r²SCAN+rVV10 predicts that TiSiSe₃ (space group C2/m) has a calculated band gap of 0.24 eV. HSE06 predicts that VNbTiO₆ (space group Pc) has a calculated band gap of 2.28 eV. a symmetry test for polarity (on r²SCAN's structure) predicts that ZnTiO₃ (zinc metatitanate) (space group C2/m) has a theoretical polarization switching field of 0 MV/cm. HSE06 predicts that CdCu₂SiS₄ (space group I-42m) has a volume per atom of 19.4 A^3/atom. As measured, CdCu2SiS4 (Pmn21) has a volume of 19.24 Å³/atom (diffraction).